DFT results

crystal & space group & case & method & volume [Å³ per atom] & observed \\
\hline
Mg$_2$GaPN$_4$ & No. 31 & - & HSE06 & 11 & - \\
MgAl$_2$O$_4$ (magnesium aluminum oxide) & No. 141 & - & r2SCAN & 9 & MgAl2O4 (Fd-3m): volume 9.42 Å³/atom (diffraction) \\
ScMn$_2$B$_4$ (scandium manganese boride) & No. 71 & - & r2SCAN & 9 & - \\
LaTh$_2$NbO$_8$ (lanthanum thorium niobium oxide) & No. 121 & - & r2SCAN & 15 & - \\
In$_3$Si$_4$S$_3$ & No. 164 & - & r²SCAN+rVV10 & 24 & - \\
ZrNb3SiS4 & I4/mcm & no spin & r2SCAN & 32 & - \\
LiGeSi$_2$As$_3$ & No. 12 & - & r²SCAN+rVV10 & 23 & - \\
LiZr$_4$O$_4$N$_2$ & No. 10 & - & r2SCAN & 12 & - \\
Ni$_3$CrO$_4$(SeO$_4$)$_2$ & No. 2 & - & r²SCAN+rVV10 & 11 & - \\
MnSnSb$_2$ (manganese tin antimonide) & No. 122 & - & HSE06+D3 & 32 & - \\
Na$_3$AuO$_3$ (sodium gold oxide) & No. 136 & - & r2SCAN & 14 & - \\
TiAl$_{3}$MgNaSi$_{2}$O$_{12}$ & C2 & - & r2SCAN & 11 & - \\
BaRu$_2$Si (barium ruthenium silicide) & No. 63 & - & r²SCAN+rVV10 & 20 & - \\
K$_{15}$O$_8$ (potassium oxide) & No. 216 & - & r2SCAN & 22 & - \\
InN & P42/mnm & - & r2SCAN & 16 & InN (P63mc): volume 15.39 Å³/atom (diffraction) \\
Hf3Si4Se2 & I4/mmm & - & r²SCAN+rVV10 & 18 & - \\
Co2TmSi2 & I4/mmm & - & r2SCAN & 14 & - \\
Li2MnHfO4 & P41 & - & r²SCAN+U & 11 & - \\
CaY$_4$AgAlBi & No. 46 & - & r2SCAN & 28 & - \\
Pd5Te6 & P-31m & - & r2SCAN & 23 & - \\
Mg$_3$Pd intermetallic & No. 194 & - & r2SCAN & 19 & Mg3Pd (P63cm): volume 19.39 Å³/atom (293 K, diffraction) \\
K$_{28}$H$_{26}$O & No. 8 & - & r²SCAN+rVV10 & 23 & - \\
Rb$_2$HfTe$_3$ (rubidium hafnium telluride) & No. 14 & - & r²SCANh & 39 & - \\
Ag$_{24}$PaO$_4$(PO$_4$)$_7$ & No. 197 & - & r²SCANh & 14 & - \\